Computed values

* Ag2HgSiSe2S2 (C2): r²SCAN atomic volume 23.9 A^3/atom
* NaAu2Ga (Pnma): r²SCAN atomic volume 19.5 A^3/atom
* RbRhPb4 (I4/mcm): r²SCAN atomic volume 33.0 A^3/atom
* Ho2MgSn2 (P4/mbm): r2SCAN+rVV10 atomic volume 25.6 A^3/atom
* monoclinic Cu2GeS3: HSE06 atomic volume 18.6 A^3/atom
* AgScW2O8 (C2/m): HSE06 atomic volume 11.9 A^3/atom
* LaSeF (P63/mmc): r²SCAN atomic volume 21.2 A^3/atom
* EuF2 (Fm-3m): r²SCAN atomic volume 16.3 A^3/atom [expt.: volume 16.23 Å³/atom (diffraction)]